Computed values

monoclinic Tl2SnF2Cl4 in C2/m, no. 12 by rev-vdW-DF2 => V/N 24.8 Å3/atom
trigonal ZrP2O6Cl2 in P-3m1, no. 164 by rev-vdW-DF2 => K_0 45 GPa
monoclinic intermetallic Ta2Co7 in C2/m, no. 12 by PBEsol (remark: doubtful: it relaxed to a cell whose proportions differ from the given one's by over 8%) => formation energy per atom -0.18 eV per atom
TaP in I41md, +0.8% uniaxial strain along [110] by OFR2 => V/N 15.7 Å3/atom
Pb3SnS2Se2 in Pmm2 by MACE-MPA-0 (machine-learned potential) => V/N 28.3 Å3/atom
monoclinic PbGe7SeTe7 in Cm, no. 8 by PBEsol => V/N 26.6 Å3/atom
tetragonal intermetallic Ru2Cu7Al3 in I-4m2, no. 119, +3% biaxial strain in the (001) plane by PBEsol+DMFT => theoretical energy gap 0.00 eV
Ga5N2PSb2 in R3m, on the lattice of Ga5N2PAs2 by r²SCAN => mean nearest-neighbour (NN) spacing 2.130 angstrom, average distance from the Sb site to its 4 nearest neighbors 2.472 angstrom
hexagonal manganese tin germanide (Mn3SnGe2) in P6/mmm, no. 191 by PBEsol => formation energy per atom -0.15 eV per atom
orthorhombic bismuth antimonate in Cmmm, no. 65 by PET-MAD-S 1.6 (machine-learned potential) => Voigt–Reuss–Hill shear modulus 56.04 GPa, Young's modulus E in the Hill approximation 149.5 GPa, maximum zone-centre vibrational frequency of the computational cell 695.8 1/cm, VRH Poisson's ratio 0.334, longitudinal sound velocity v_l (polycrystalline) 5.425 km/s, transverse elastic wave velocity in the polycrystal 2.710 km/s
rhombohedral bismuth lanthanum aluminum oxide (Bi2LaAlO6) in R3, no. 146 by DD-RSH-CAM => theoretical energy gap 4.59 eV
triclinic copper tantalum vanadium oxide (CuTaVO6) in P1, no. 1 by PBEsol (remark: not the ground state) => magnetization M 0.11 Bohr magnetons per atom
cubic perovskite barium bismuthate by PBEsol => V/N 16.5 Å3/atom; vs measured: BaBiO3 (C2/m): volume = 16.51 Å³/atom (diffraction)
orthorhombic C6H10N2O4 in Ibam, no. 72, at 6 GPa by MACE-MPA-0+D3(BJ) (machine-learned potential) => V/N 7.2 Å3/atom; vs measured: C6H10N2O4 (Ibam) at ambient pressure: volume = 8.17 Å³/atom (293 K, diffraction)
Mg2SnO4 in C2/m, +1.5% uniaxial strain along [100] by RS-DDH => theoretical energy gap 5.04 eV
Ge3SSe3Te2 in P3m1 by r2SCAN+D3(BJ) => theoretical energy gap 0.00 eV
PbGe3C in Imm2 by PBEsol => density of electronic states g(E) within roughly 0.2 eV on either side of the Fermi level 0.226 states/eV per atom
hexagonal boron iodide in P6_3/m, no. 176, at 8 GPa by LDA => Voigt–Reuss–Hill shear modulus 28.06 GPa, Young's modulus E in the Hill approximation 71.74 GPa, elastic stiffness constant C11 109.5 GPa, elastic stiffness constant C12 33.36 GPa, elastic stiffness constant C13 29.28 GPa
trigonal SrRuTeO6 in P-31c, no. 163 by N12 => largest on-site spin moment 1.414 μB, energy relative to the ordered P312 structure 0.004 meV atom⁻¹
Li3PO4 in Pnma, +3% biaxial strain in the (010) plane, other dimensions held by r2SCAN+D3(BJ)-ATM => energy relative to the unstrained structure 8.856 meV atom⁻¹, direction-averaged in-plane stress σ_ip (positive for tension) 4.644 GPa
trigonal ordered In0.25Al0.75Sb0.75As0.25 in P3m1, no. 156, -1% biaxial strain in the (11-20) plane by PBEsol => V/N 28.5 Å3/atom
hexagonal intermetallic SrPt2Zn3 in P6/mmm, no. 191 by OFR2 => density of electronic states g(E) within roughly 0.2 eV on either side of the Fermi level 0.405 states/eV per atom
orthorhombic strontium zirconium tin oxide (Sr2ZrSnO6) in Pmm2, no. 25 by PBEsol => effective mass of electrons 0.32 m0
orthorhombic iridium indium boride (Ir2InB) in Cmcm, no. 63, +1% uniaxial strain along [010], other dimensions held by r²SCAN => mean nearest-neighbour (NN) spacing 2.371 angstrom, minimum first-shell distance around In 2.887 angstrom, longest In–neighbour distance in the first coordination sphere 2.963 angstrom